At the DFT (PBEsol) level, Al4GeHfO10 [Amm2] (pressure: 10 GPa) shows a V/N of 10 A^3/atom.

At the DFT (r2SCAN) level, TiCuAl2 [P4/mmm] shows a lattice parameter a of 3.926 Å, a lattice constant c of 3.751 Å, a density ρ of 4.749 g/cm³ and a mean nearest-neighbour (NN) spacing of 2.715 Å.

At the DD-RSH-CAM level, ordered In0.5Al0.5P [P3m1] ((0001)-plane biaxial strain: +3%, cell clamped out of plane) shows a computed band gap of 2.0 eV. Experimentally, In0.5Al0.5P (alloy, F-43m) has a smallest direct gap of 2.69 eV (film, 5 K).

At the DFT (PBEsol) level, RbLiMg3O4 [Cm] shows an effective mass of electrons of 0.36 m_e.

At the DFT (PBEsol) level, ScAgOSe [P4/nmm] (remark: doubtful) shows a directionally averaged hole effective mass (harmonic mean) of 0.538 m_e.

At the RPA@r²SCAN level, TiCu2 [Cmcm] shows an enthalpy of formation of -0.1 eV per atom.

According to DFT (r2SCAN), ZrCo2P2 [P-3m1] (remark: without LO-TO splitting) has a highest phonon wavenumber at q = 0 (without LO–TO splitting) of 406 cm-1.

At the PBE0 level, CsKSeS [P3m1] shows a computed band gap of 2.9 eV.

According to HSE12s, LuYO4 [Cm] has a computed band gap of 6.3 eV.

At the DFT (LDA) level, Ca2MgNAs [P4/mmm] shows a bulk modulus K of 79 GPa.

At the DFT (PBEsol) level, MnFeAl4 [P4/mmm] shows a V/N of 13 A^3/atom.

According to hybrid DFT (HSE06), NaLiSrSiO4 [I-4] has a computed smallest direct gap of 6.792 eV.

According to DFT (r2SCAN), EuC2 [I4/mmm] (remark: doubtful: the average over energy may be far from the value at the Fermi level itself, and can even change the other way) has a D(E) averaged from about 0.2 eV below to about 0.2 eV above E_F of 1.536 states/eV per atom, an average electron speed at the Fermi level of 0.809 10⁵ m/s and a spin polarisation in the vicinity of the Fermi level of 93.32 %.

According to PET-OMAD-S (machine-learned potential), Na2SnZrS4 [P2/m] has a modulus of rigidity (Hill average) of 29.49 GPa, a VRH-averaged elastic modulus E of 71.85 GPa, a Poisson's ratio from the Hill-averaged bulk and shear moduli of 0.218, a longitudinal sound speed in the polycrystalline material of 4.694 km/s, a speed of sound (shear waves, polycrystal) of 2.819 km/s and an elastic Debye temperature θ_D of 333.9 K.

At the DFT (PBEsol) level, CaMg2S3 [Immm] shows a directionally averaged hole effective mass (harmonic mean) of 0.532 m_e, a modulus of rigidity (Hill average) of 46.14 GPa, a VRH-averaged elastic modulus E of 113.7 GPa, a Poisson's ratio from the Hill-averaged bulk and shear moduli of 0.232, a longitudinal sound speed in the polycrystalline material of 7.028 km/s and a speed of sound (shear waves, polycrystal) of 4.150 km/s.

According to DFT (PBEsol), ZrCd2 [Fddd] has a computed band gap of 0.0 eV.

According to PET-OMAD-S (machine-learned potential), In5GaAs2Bi4 [C2] has a V/N of 33 A^3/atom.

At the DFT (LDA) level, Ti2Ru3Al [P4/mmm] (+3.6% biaxial strain in the (001) plane) shows a D(E) averaged from about 0.2 eV below to about 0.2 eV above E_F of 0.490 states/eV per atom.

According to DFT (r2SCAN), BaCu3 [R-3m] has an enthalpy of formation of 0.0 eV per atom.

According to DFT (PBEsol), ordered HgS0.25Te0.75 [Amm2] (remark: without LO-TO splitting) has a highest phonon wavenumber at q = 0 (without LO–TO splitting) of 223 cm-1.

At the DFT (PBEsol) level, AuIn2Ag2Sb [R-3m] shows a density ρ of 9.184 g/cm³, a mean nearest-neighbour (NN) spacing of 2.809 Å, a lattice parameter a of 4.456 Å, a lattice constant c of 24.10 Å and an average Ag-site bond length (first coordination sphere) of 2.826 Å.

According to GFN1-xTB (tight binding), Ge4C [R3m] (+2% biaxial strain in the (0001) plane) has a D(E) averaged from about 0.2 eV below to about 0.2 eV above E_F of 0.136 states/eV per atom, a strain energy of 6.875 meV per atom and a direction-averaged in-plane stress σ_ip (positive for tension) of 2.820 GPa.

According to rev-vdW-DF2, Heusler Co2MnGa [Fm-3m] has a V/N of 11 A^3/atom.

At the r²SCAN+rVV10 level, 1T-WS2 [P-3m1] shows a D(E) averaged from about 0.4 eV below to about 0.4 eV above E_F of 0.399 states/eV per atom.

At the DFT (r2SCAN) level, Sc2Co4BCSi2 [Amm2] shows a density ρ of 5.937 g/cm³, a mean nearest-neighbour (NN) spacing of 2.183 Å, a lattice parameter a of 5.066 Å, a unit cell dimension b of 5.063 Å, a lattice constant c of 8.824 Å and a mean interatomic distance between boron and its 5 nearest neighbouring atoms of 2.079 Å.

According to hybrid DFT (HSE06), FrCsAt2 [P4/mmm] has a computed band gap of 3.6 eV.

At the PET-OMat-S (machine-learned potential) level, ZrAl3-type Pd3In [I4/mmm] (remark: without LO-TO splitting) shows a highest phonon wavenumber at q = 0 (without LO–TO splitting) of 193 cm-1.

At the DFT (r2SCAN) level, V6Mo3AlZn2 [Immm] shows a longitudinal sound speed in the polycrystalline material of 5.909 km/s, a speed of sound (shear waves, polycrystal) of 2.581 km/s and an elastic Debye temperature θ_D of 360.3 K.

According to r²SCAN0, MgGeO3 ilmenite (uniaxial ε_[0001] = -3%, ε_⊥ = 0) has a computed smallest direct gap of 7.358 eV. When unstrained MgGeO3 (Pbca) is measured, the optical gap is 5.68 eV (polycrystal, 295 K, diffuse reflectance).

At the CHGNet 0.3.0 (machine-learned potential) level, Sr2PdCu [R3m] (-3% (11-20) biaxial strain) shows a lowest zone-center optical phonon frequency (negative if imaginary) of 51.58 cm-1.

At the hybrid DFT (HSE06) level, PdAg2 [P-3m1] shows a D(E) averaged from about 0.2 eV below to about 0.2 eV above E_F of 0.265 states/eV per atom.

At the PET-OMat-S (machine-learned potential) level, MgZn2O3 [Cmc21] shows a V/N of 12 A^3/atom.